We ran DFT (r2SCAN) on Ag₄WO₅ (space group P42₁2) and found that its density is 7.69 g/cm³, its energy above competing phases is 2 meV/atom and its cohesive energy is 4.39 eV/atom.
When Tl4In2Se5 (space group Pna21) is calculated with HSE06+D3, the energy of formation is -0.51 eV per atom.
We ran r2SCAN+rVV10 on PdGaF₇ (space group P2₁/c) and found that its volume is 11.6 Å³ per atom.
We ran r2SCAN+rVV10 on SrTe (space group P4/nmm) and found that its volume is 33.9 Å³ per atom.
We ran DFT (r2SCAN) on W₄Fe₂Ge (space group I4/mmm) and found that its energy of formation is 0.03 eV per atom.
We ran r2SCAN+U on Cu15Fe3Sc16Ti2O37N2 (space group P-62m) (remark: the magnetic order is undecided) and found that its largest atomic moment is 3.64 μB, its magnetisation is 0.06 T and its lead of parallel spins over the best other order is -493 meV per magnetic atom.
When the (101) surface plane of WMo₂B₂ (space group Cmmm) is calculated with DFT (r2SCAN), the work function is 4.86 eV.
We ran DFT (r2SCAN) on the (221) surface of Na3Sr5Nb4V4O24 (space group C2) and found that its surface energy is 1.19 J/m².
We ran DFT (r2SCAN) on InWN₃ (space group P2₁) and found that its bulk modulus is 63 GPa.
We ran DFT (r2SCAN) on NaNbO3 (space group I-42d) and found that its volume is 14.2 Å³ per atom. Experiment gives NaNbO3 (Pbcm) a volume of 11.89 Å³/atom (diffraction).
We ran hybrid DFT (HSE06) on Hg₂CdTe₂S (space group Cmc2₁) and found that its calculated band gap is 0.66 eV.
We ran DFT (r2SCAN) on ZnHf₂O₅ (space group Pnma) and found that its calculated least direct gap is 4.36 eV.
When LiSc₂TaN₄ (space group Pbca) is calculated with DFT (r2SCAN), the calculated least direct gap is 1.71 eV.
When Ti₈MnB₁₈ (space group R-3m) is calculated with DFT (r2SCAN), the density is 4.58 g/cm³, the energy above competing phases is 20 meV/atom, the cohesive energy is 6.64 eV/atom and the states at Fermi level is 0.14 per eV per atom.
We ran DFT (r2SCAN) on GaSi2 (space group Imm2) and found that its density is 3.46 g/cm³, its energy above competing phases is 188 meV/atom, its cohesive energy is 3.87 eV/atom and its states at Fermi level is 0.12 per eV per atom.
When ordered Mg₀.₅Zn₀.₅S (space group Pmc2₁) is calculated with r2SCANh, the net moment is 0.00 μB per atom.
When MgV2B6 (space group P63/mmc) is calculated with DFT (PBEsol), the calculated band gap is 0.00 eV.
We ran r2SCANh on LiMg₂MnN₄ (space group Pmn2₁) and found that its calculated band gap is 1.74 eV.
We ran DFT (r2SCAN) on the (11-23) surface plane of Fe₉Si (space group R-3m) and found that its surface energy is 2.55 J/m².
When the (101) surface plane of CoRhSi (space group Pnma) is calculated with DFT (r2SCAN), the work function is 4.82 eV.
We ran r2SCAN+U+rVV10 on NiCoScF7 (space group Pna21) and found that its net moment is 0.00 μB per atom.
When La₃YO₆ (space group C2/m) is calculated with derived from the RPA on the volume (on r2SCAN's orbitals), the density by the RPA is 6.39 g/cm³.
We ran r2SCAN+U on ordered Na₀.₂₅Li₀.₇₅FeMoO₅ (space group Cm) and found that its energy of formation is -1.91 eV per atom.
We ran PBEsol+DMFT at 600 K with a fixed double counting on Cr4GaGeC2 (space group P63/mmc) (double counting: fixed, bands: pbesol, kelvin: 600) and found that its magnetic ions' share of the states at the poorer edge of the gap by DMFT, taken as 0 if there is no gap or a wide band sets it is 0.00 %.
When ZnNi₂GeO₅ (space group C2/c) is calculated with r2SCAN+U, the energy of formation is -1.57 eV per atom.
When SrGeRuO₅ (space group C2/c) is calculated with a test of r2SCAN's magnetic order (no splitting calculated), the mean altermagnetic splitting in HSE06 is 0.000 eV.
We ran DFT (r2SCAN) on the (031) surface plane of Co₃C (space group Pnma) and found that its work function is 5.06 eV.
We ran r2SCAN+rVV10 on FeAl (space group P4/mmm) and found that its volume is 12.5 Å³ per atom. Experiment gives FeAl (Pm-3m) a volume of 12.32 Å³/atom (diffraction).
We ran DFT (r2SCAN) on MgMn₂Rh₂P₄ (space group P2₁/c) and found that its density is 6.14 g/cm³, its energy above competing phases is 94 meV/atom, its cohesive energy is 4.26 eV/atom and its states at Fermi level is 0.39 per eV per atom.
When GeSbSe4 (space group C2/c) is calculated with r2SCAN+rVV10, the density is 4.87 g/cm³, the energy above competing phases is 15 meV/atom and the cohesive energy is 3.20 eV/atom.
When BiMoS₃ (space group P2₁/c) is calculated with r2SCAN+rVV10, the net moment is 0.00 μB per atom.
When MnGa₂Si₃ (space group Cmcm) is calculated with DFT (r2SCAN), the largest atomic moment is 2.37 μB, the magnetisation is 0.00 T, the size of the spin polarisation at Fermi level is 0.00 % and the lead of parallel spins over the best other order is -128 meV per magnetic atom.